DFT results

| compound | space group | system | method | result | experiment |
|---|---|---|---|---|---|
| MgIr2O4 (magnesium iridium oxide) | Fd-3m | - | GGA-PBEsol | shear modulus (Hill average) 38.52 GPa; Young's modulus (Hill average) 107.9 GPa; elastic constant C11 228.2 GPa; elastic constant C12 156.2 GPa; elastic constant C44 40.29 GPa | - |
| Fe-Pd compound Fe3Pd2 | I4/mmm | - | EAM (force field) | shear modulus (Hill average) 47.81 GPa; Young's modulus (Hill average) 131.3 GPa; Poisson's ratio (Hill average) 0.373; longitudinal speed of sound in a polycrystal 4.883 km/s; transverse speed of sound in a polycrystal 2.196 km/s; elastic Debye temperature 315.7 K | - |
| CrTiVN3 (chromium titanium vanadium nitride) | P-3m1 | - | PET-OMat-S (machine-learned potential) | shear modulus (Hill average) 130.4 GPa; Young's modulus (Hill average) 333.5 GPa; elastic constant C11 423.4 GPa; elastic constant C12 162.0 GPa; elastic constant C13 183.6 GPa; elastic constant C33 360.6 GPa | - |
| Ti2GeO6 | C2 | - | GGA-PBE | shear modulus (Hill average) 15.23 GPa; Young's modulus (Hill average) 32.97 GPa; Poisson's ratio (Hill average) 0.082; longitudinal speed of sound in a polycrystal 3.490 km/s; transverse speed of sound in a polycrystal 2.355 km/s | - |
| spinel CdY2Se4 | - | - | r²SCAN | shear modulus (Hill average) 19.73 GPa; Young's modulus (Hill average) 53.18 GPa; elastic constant C11 75.94 GPa; elastic constant C12 49.36 GPa; elastic constant C44 25.71 GPa | - |
| In3BP4 | P-43m | - | GGA-PBEsol | shear modulus (Hill average) 40.99 GPa; Young's modulus (Hill average) 105.4 GPa; elastic constant C11 119.1 GPa; elastic constant C12 63.78 GPa; elastic constant C44 53.34 GPa | - |
| AlTaCSi | R3m | - | PET-OMat-S (machine-learned potential) | shear modulus (Hill average) 82.96 GPa; Young's modulus (Hill average) 212.3 GPa; elastic constant C11 282.9 GPa; elastic constant C12 110.3 GPa; elastic constant C13 92.18 GPa; elastic constant C33 289.5 GPa | - |
| Fe2Co2BC | Pm | - | PET-OMat-S (machine-learned potential) | shear modulus (Hill average) 76.42 GPa; Young's modulus (Hill average) 205.1 GPa | - |
| ThPdSn | F-43m | - | SevenNet-l3i5 (machine-learned potential) | shear modulus (Hill average) 26.09 GPa; Young's modulus (Hill average) 71.41 GPa; elastic constant C11 137.0 GPa; elastic constant C12 67.03 GPa; elastic constant C44 21.42 GPa; Poisson's ratio (Hill average) 0.368 | - |
| BaCa2Sb2 | P-3m1 | on the lattice of BaCa2Bi2 | DFT-LDA | shear modulus (Hill average) 17.50 GPa; Young's modulus (Hill average) 43.73 GPa; elastic constant C11 53.11 GPa; elastic constant C12 22.12 GPa; elastic constant C13 19.28 GPa | - |
| Ge | - | - | PET-OMAD-S (machine-learned potential) | shear modulus (Hill average) 39.38 GPa; Young's modulus (Hill average) 98.08 GPa; elastic constant C11 102.0 GPa; elastic constant C12 45.31 GPa; elastic constant C44 49.06 GPa; Poisson's ratio (Hill average) 0.245 | shear modulus 55 GPa (polycrystal, 298 K), Young's modulus 132 GPa, C11 129 GPa (diamond), C12 48 GPa (diamond), C44 67.1 GPa (at room temperature, by ultrasonic waves, on a single crystal), Poisson's ratio 0.207 (isotropic average of measured elastic constants) |
| ordered SrZr0.5Ti0.5O3 | P4/mcc | - | rigid-ion Morse (force field) | shear modulus (Hill average) 94.78 GPa; Young's modulus (Hill average) 237.9 GPa; highest zone-centre vibration of the computed cell 955.4 cm⁻¹; energy relative to the I4/m order 9.115 meV/atom; Poisson's ratio (Hill average) 0.255; longitudinal speed of sound in a polycrystal 7.458 km/s | - |
| NbSiC2 | P3m1 | - | PET-OMat-S (machine-learned potential) | shear modulus (Hill average) 47.62 GPa; Young's modulus (Hill average) 131.7 GPa; elastic constant C11 312.9 GPa; elastic constant C12 106.7 GPa; elastic constant C13 120.5 GPa; elastic constant C33 368.1 GPa | - |
| rhombohedral Sb2Se3 | - | - | rev-vdW-DF2 | shear modulus (Hill average) 24.32 GPa; Young's modulus (Hill average) 60.06 GPa; elastic constant C11 88.40 GPa; elastic constant C12 23.51 GPa; elastic constant C13 23.28 GPa; elastic constant C33 42.84 GPa | - |
| YSc2In2N5 (yttrium scandium indium nitride) | Imm2 | - | PET-MAD-S 1.6 (machine-learned potential) | shear modulus (Hill average) 114.8 GPa; Young's modulus (Hill average) 285.3 GPa; Poisson's ratio (Hill average) 0.242; longitudinal speed of sound in a polycrystal 7.280 km/s; transverse speed of sound in a polycrystal 4.245 km/s; elastic Debye temperature 604.5 K | - |
| Co-Pt-Cu compound CoPtCu2 | Cmmm | - | MACE-MPA-0 (machine-learned potential) | shear modulus (Hill average) 62.45 GPa; Young's modulus (Hill average) 166.6 GPa; Poisson's ratio (Hill average) 0.334; longitudinal speed of sound in a polycrystal 4.521 km/s; transverse speed of sound in a polycrystal 2.259 km/s; elastic Debye temperature 321.5 K | - |
| Mn-Fe-Pt compound MnFePt6 | P4/mmm | - | PET-OMat-S (machine-learned potential) | shear modulus (Hill average) 77.49 GPa; Young's modulus (Hill average) 205.2 GPa; elastic constant C11 263.0 GPa; elastic constant C12 160.9 GPa; elastic constant C13 159.2 GPa; elastic constant C33 262.2 GPa | - |
| Nb2CO | R-3m | - | SevenNet-l3i5 (machine-learned potential) | shear modulus (Hill average) 29.10 GPa; Young's modulus (Hill average) 82.11 GPa; elastic constant C11 249.6 GPa; elastic constant C12 114.2 GPa; elastic constant C13 98.04 GPa; elastic constant C33 261.7 GPa | - |
| Co-Ni-Ag compound Co2Ni2Ag | R-3m | - | PET-OMat-S (machine-learned potential) | shear modulus (Hill average) 65.53 GPa; Young's modulus (Hill average) 173.3 GPa; elastic constant C11 292.4 GPa; elastic constant C12 132.8 GPa; elastic constant C13 85.21 GPa; elastic constant C33 280.1 GPa | - |
| Be-Pd compound Be5Pd | F-43m | - | CHGNet 0.3.0 (machine-learned potential) | shear modulus (Hill average) 47.87 GPa; Young's modulus (Hill average) 126.0 GPa; elastic constant C11 177.1 GPa; elastic constant C12 82.75 GPa; elastic constant C44 48.33 GPa; Poisson's ratio (Hill average) 0.316 | - |
| ordered Sn0.5Si0.5O2 | C2 | - | MACE-MPA-0 (machine-learned potential) | shear modulus (Hill average) 19.37 GPa; Young's modulus (Hill average) 48.96 GPa; Poisson's ratio (Hill average) 0.264; longitudinal speed of sound in a polycrystal 4.383 km/s; transverse speed of sound in a polycrystal 2.482 km/s; elastic Debye temperature 310.4 K | - |
| fluorite TiO2 | Fm-3m | - | SevenNet-0 (machine-learned potential) | shear modulus (Hill average) 95.83 GPa; Young's modulus (Hill average) 256.5 GPa; elastic constant C11 566.4 GPa; elastic constant C12 112.9 GPa; elastic constant C44 49.09 GPa; Poisson's ratio (Hill average) 0.338 | TiO2 (rutile, P42/mnm): shear modulus 111 GPa, Young's modulus 290 GPa, Poisson's ratio 0.27 (isotropic average) |
| InSb | Immm | - | PET-OMat-S (machine-learned potential) | shear modulus (Hill average) 25.00 GPa; Young's modulus (Hill average) 63.56 GPa; energy relative to the zinc blende structure 110.3 meV/atom | InSb (zincblende, F-43m): shear modulus 24.2 GPa (isotropic polycrystal average), Young's modulus 61.9 GPa (isotropic polycrystal average) |
| ScSr2NbO6 (scandium strontium niobium oxide) | P4/mmm | - | MACE-MPA-0 (machine-learned potential) | shear modulus (Hill average) 84.19 GPa; Young's modulus (Hill average) 212.1 GPa; elastic constant C11 305.9 GPa; elastic constant C12 74.43 GPa; elastic constant C13 74.53 GPa; elastic constant C33 268.2 GPa | - |
| ordered CoPtSi0.5Ge0.5 | Pm | - | PET-OMat-S (machine-learned potential) | shear modulus (Hill average) 48.33 GPa; Young's modulus (Hill average) 133.3 GPa; Poisson's ratio (Hill average) 0.380; longitudinal speed of sound in a polycrystal 4.425 km/s; transverse speed of sound in a polycrystal 1.950 km/s; elastic Debye temperature 276.9 K | - |
| ordered Mg0.75Zn0.25S0.25Se0.75 | R3m | - | PET-OMat-S (machine-learned potential) | shear modulus (Hill average) 18.84 GPa; Young's modulus (Hill average) 50.15 GPa; elastic constant C11 79.42 GPa; elastic constant C12 38.09 GPa; elastic constant C13 31.51 GPa; elastic constant C33 83.72 GPa | - |
| InAl2P3 (indium aluminum phosphide) | P3m1 | lattice fixed to that of InAl2As3 | GGA-PBEsol | shear modulus (Hill average) 38.19 GPa; Young's modulus (Hill average) 90.23 GPa; elastic constant C11 102.8 GPa; elastic constant C12 22.21 GPa; elastic constant C13 15.68 GPa | - |
| Sn6Ge5Si | Cm | - | PET-OMat-S (machine-learned potential) | shear modulus (Hill average) 27.72 GPa; Young's modulus (Hill average) 68.89 GPa; Poisson's ratio (Hill average) 0.242; Vickers hardness (empirical estimate) 4.186 GPa; longitudinal speed of sound in a polycrystal 3.983 km/s; transverse speed of sound in a polycrystal 2.322 km/s | - |
| TiS2 (titanium sulfide) | I-42d | - | MACE-MPA-0 (machine-learned potential) | shear modulus (Hill average) 8.87 GPa; Young's modulus (Hill average) 21.78 GPa; elastic constant C11 22.75 GPa; elastic constant C12 2.47 GPa; elastic constant C13 10.78 GPa; elastic constant C33 33.72 GPa | - |
| TaNb2WGe4 (tantalum niobium tungsten germanide) | R3m | - | PET-OMAD-S (machine-learned potential) | shear modulus (Hill average) 37.15 GPa; Young's modulus (Hill average) 102.7 GPa; elastic constant C11 193.6 GPa; elastic constant C12 104.7 GPa; elastic constant C13 136.9 GPa; elastic constant C33 157.7 GPa | - |
| wurtzite AlSb | - | - | GGA-PBE | shear modulus (Hill average) 28.17 GPa; Young's modulus (Hill average) 71.02 GPa; elastic constant C11 90.88 GPa; elastic constant C12 33.16 GPa; elastic constant C13 23.14 GPa | AlSb (zincblende, F-43m): shear modulus 31.1 GPa (isotropic polycrystal average), Young's modulus 79.4 GPa (isotropic polycrystal average) |
| TiWC2 (titanium tungsten carbide) | P4/mmm | - | SevenNet-0 (machine-learned potential) | shear modulus (Hill average) 92.71 GPa; Young's modulus (Hill average) 255.1 GPa; elastic constant C11 420.1 GPa; elastic constant C12 290.9 GPa; elastic constant C13 237.4 GPa; elastic constant C33 784.0 GPa | - |